| Crystal | Symmetry | Case | observed | Method | Remark | Atomic volume [Å³/atom] |
|---|---|---|---|---|---|---|
| AgBiOTe | P4/nmm | - | - | PET-OMAD-S (machine-learned potential) | - | 21 |
| O3SiZn | Cm, #8 | -1% uniaxial deformation along [001] | unstrained O3SiZn (C2/c): volume = 11.05 Å³/atom (diffraction) | MACE-MPA-0 (machine-learned potential) | - | 10 |
| In2N3Sc | Cmc21, #36 | -0.5% uniaxial deformation along [001] | - | DFT (r2SCAN) | - | 15 |
| ordered Sc0.5Al0.5N | C2/m, #12 | +1.6% biaxial strain parallel to (010) | - | DFT (PBEsol) | - | 10 |
| O2Si | Cc, #9 | - | volume = 14.74 Å³/atom (diffraction) | BKS (force field) | doubtful: it relaxed to a cell whose proportions differ from the given one's by over 8% | 15 |
| TiMo3S8 | Imm2 | - | - | PBE+D3(BJ) | - | 17 |
| O6PbSrTi2 | P4/mmm, #123 | under 10 GPa pressure | - | revPBE | - | 12 |
| C3NTi4 | R-3m, #166 | +0.75% biaxial strain parallel to (0001) | - | DFT (PBE) | - | 10 |
| RuCoSi4 | P4/mmm | at 4 GPa | - | DFT (r2SCAN) | - | 13 |
| V | Im-3m | - | volume = 13.83 Å³/atom (diffraction) | DFT (PBE) | - | 13 |
| ordered WS1.75Se0.25 | P3m1, #156 | -1% uniaxial deformation along [11-20] | - | GFN1-xTB (tight binding) | doubtful: it relaxed to a cell whose proportions differ from the given one's by over 8% | 17 |
| defect chalcopyrite CdGa2Te4 | I-4 | +2.4% biaxial strain in the (001) plane | unstrained CdGa2Te4 (I-4): volume = 31.32 Å³/atom (diffraction) | r²SCAN+D3(BJ) | - | 33 |